crystal; symmetry; case; functional; remark; result; observed
ZrVP; I4/mmm; -; DFT-r2SCAN; -; V/N 15.4 Å3/atom; ZrVP (Pnma): volume = 15.39 Å³/atom (diffraction)
ilmenite-type MgGeO3; R-3; +1% uniaxial strain along [0001]; ωB97X; -; theoretical direct band gap 11.15 eV; unstrained MgGeO3 (Pbca): optical gap = 5.68 eV (polycrystal, 295 K, diffuse reflectance)
orthorhombic silicon disulfide; -; uniaxial strain ∥ [100]: -1.5%, transverse dimensions constant; rev-vdW-DF2; doubtful: it relaxed to a cell whose proportions differ from the given one's by over 8%; "strain energy 0.439 meV atom⁻¹; applied uniaxial stress (σ > 0 for tension) -0.270 GPa"; -
Cu3TaSe2Te2; Cmm2; -; DFT-r2SCAN; -; theoretical direct band gap 1.832 eV; -